Computed values

compound & symmetry & system & method & remark & result & experimental value \\
\hline
spinel TiS$_{2}$ & - & P = 2 GPa & DFT (PBE) & - & lowest zone-center optical phonon frequency (negative if imaginary) 39.23 cm^-1 & - \\
Y$_{3}$GaO$_{6}$ & R3 & - & hybrid DFT (HSE06) & - & calculated electronic band gap 5.71 eV & Y3GaO6 (Cmc21): band gap = 5.49 eV (powder, UV-visible absorption) \\
ordered Ba$_{0.5}$Ca$_{0.5}$SnO$_{3}$ & Amm2 & at the lattice parameters of BaCaTi$_{2}$O$_{6}$ & HSE03 & - & calculated minimum direct band gap 4.963 eV & - \\
Lu & P63/mmc & - & PBEsol+SOC & - & density of states within about 0.2 eV of the Fermi energy 1.727 states/eV per atom; average Fermi velocity 2.889 10⁵ m/s & - \\
HfSi3O8 & P-4 & - & MACE-MPA-0 (machine-learned potential) & - & average volume per atom 17.9 A^3/atom & - \\
Sc$_{3}$Ni$_{4}$Ge$_{4}$ & Immm & - & DFT (PBE) & - & formation energy from the elements -0.74 eV atom⁻¹ & - \\
NiAs-type SnCu & P63/mmc & -4.5% uniaxial strain along [0001], other dimensions held & DFT (PBEsol) & doubtful & strain energy 22.70 meV atom⁻¹ & - \\
Ta$_{2}$VCN$_{2}$ & Pm & - & rSCAN & - & density of states within about 0.2 eV of the Fermi energy 0.266 states/eV per atom & - \\